Computed values

crystal; space group; system; theory; remark; result; observed
rock-salt SrSe; Fm-3m; (110) surface, 11.0 Å film; LDA; -; conduction band minimum below the vacuum level 2.7 eV; SrSe (Fm-3m): electron affinity = 1.77 eV (temperature dependence of conductivity and thermionic emission)
NbV2WSi8; Pmmm; -; GGA-PBE; -; density of electronic states g(E) within roughly 0.4 eV on either side of the Fermi level 0.342 states/eV per atom; -
lithium indium telluride; P3m1; neutral Li on the In site (Li_In), calculated in a cell of 36 atoms; r²SCAN0; doubtful; "total spin moment per cell 2 μ_B; largest atomic spin magnetic moment 0.470 μ_B"; -
calcium diazenide(100); I4/mmm; t_film = 7.1 Å; GGA-PBEsol; -; E_vac − E_F 2.5 eV; -
zirconium tetraiodide; P2/c; -; PBE+D3(BJ); -; ΔH_f -1.3 eV/atom; ZrI4 (phase not stated): formation enthalpy = -481.6 kJ/mol (298 K)
In2AlP2Sb; P3m1; Te substituting for P (next to 1 Al and 3 In), 1 in 8; GGA-PBE; doubtful: it includes the strain energy of another functional's geometry; substitutional energy 0.8 eV; -
SbScTe3; -; nanosheet; GGA-PBEsol; -; valence band maximum below the vacuum level 5.2 eV; -
ordered Sn0.5Ge0.25Si0.25; R3m; -; HSE06; -; computed band gap 0.2 eV; -
Ga2AlAs3; Imm2; (100) surface, 10.0 Å film; LDA; doubtful: it includes the strain energy of another functional's geometry; γ_surf 0.8 J m⁻²; -
CN3Zr4; Pm-3m; neutral C interstitial (C_i), calculated in a cell of 32 atoms; GGA-PBEsol; -; density of electronic states g(E) within roughly 0.4 eV on either side of the Fermi level 0.265 states/eV per atom; -
ordered GeS0.25Se0.5Te0.25; Pm; neutral Te on the Se site (Te_Se) (site 2 of 2), 32-atom cell, chemical potentials of the pure elements; rev-vdW-DF2; -; energy of formation 0.5 eV; -
ordered ZnSn0.5Si0.5N2; Pc; -; PET-OMat-S (machine-learned potential); -; ΔH_f -0.4 eV/atom; -
hafnium nitride (Hf4N3); R3m; Hf-site Zr (Zr_Hf) (site 2 of 4), with 25% zirconium; GGA-PBE; doubtful; density of electronic states g(E) within roughly 0.4 eV on either side of the Fermi level 0.452 states/eV per atom; -
ordered PbS0.5Se0.5(11-20); R-3m; t_film = 6.5 Å; rev-vdW-DF2; -; γ_surf 0.7 J m⁻²; -
Hf5NbN6; C2/m; -; GGA-PBEsol; -; closest atom–atom distance 2.193 Å; -
Se3SiZn; R3c; -; GGA-PBE; -; volume per atom 21 Å³/atom; -
zirconium oxide(100); Pca21; t_film = 5.3 Å; GGA-PBEsol; doubtful: the cells may differ in a second way, such as a distortion that only some of them made, so their differences needn't come from the stated change; conduction band minimum below the vacuum level 3.6 eV; ZrO2 (phase not stated): electron affinity = 2.07 eV
CGe9Sn2; Cm; -; GGA-PBEsol; -; "average distance between Sn and its 4 nearest neighbours 2.633 Å; average distance between C and its 4 nearest neighbours 2.060 Å"; -
ordered NbSe0.5Te1.5; -; nanosheet; GGA-PBEsol; -; E_vac − E_F 5.1 eV; -
AlBNSb(11-20); R3m; t_film = 5.1 Å; LDA; -; E_vac − E_F 4.6 eV; -
indium aluminum oxide (InAlO3); Cm; -; LDA; -; conduction-band effective mass 0.26 m0; -
cesium hexachlorogermanate(111); Fm-3m; t_film = 11.8 Å; revPBE; -; computed smallest direct gap 2.316 eV; -
ordered Li2Se0.25S0.75; Pm-3m; neutral Li on the Se site (Li_Se), 48-atom cell, chemical potentials of the pure elements; SevenNet-0 (machine-learned potential); -; energy of formation 4.6 eV; -
rock-salt calcium telluride; -; -; revPBE; -; "computed largest gap near E_F 1.599 eV; computed HOMO-LUMO energy gap ΔE_HL 1.599 eV"; optical gap = 4.1 eV
B4 magnesium selenide; -; -; HSE06@PBE; -; computed band gap 3.5 eV; MgSe (zinc blende, F-43m): band gap = 4.05 eV (300 K)
palladium monosilicide; P213; Si-site Ge (Ge_Si), 1 out of 16; r²SCAN+rVV10; -; density of electronic states g(E) within roughly 0.4 eV on either side of the Fermi level 0.349 states/eV per atom; -
GeC3; Imm2; (100) surface, 7.1 Å film; GGA-PBE; -; E_vac − E_F 4.8 eV; -
lithium thioantimonite; R-3; -; GGA-PBEsol; -; computed band gap 2.0 eV; -
Mg6ZnCdS8; P-1; -; GGA-PBEsol; doubtful: it relaxed to a cell whose proportions differ from the given one's by over 8%; "directionally averaged hole effective mass (harmonic mean) 0.678 m0; ΔE_mix vs. C2/m Mg3ZnS4 and C2/m Mg3CdS4 3.727 meV/atom"; -
Br3CaMgPSn; Pmmm; -; r²SCAN; -; "density of electronic states g(E) within roughly 0.4 eV on either side of the Fermi level 0.092 states/eV per atom; maximum phonon frequency at Γ (simulation cell) 235.5 cm⁻¹"; -
S3SeSnTi; P3m1; neutral S on the Sn site (S_Sn), calculated in a cell of 24 atoms; HSE06; -; "computed largest gap near E_F 0.852 eV; computed HOMO-LUMO energy gap ΔE_HL 0.852 eV"; -
nickel disilicide(111); Fm-3m; t_film = 12.4 Å; GGA-PBE; doubtful: it includes the strain energy of another functional's geometry; γ_surf 1.0 J m⁻²; -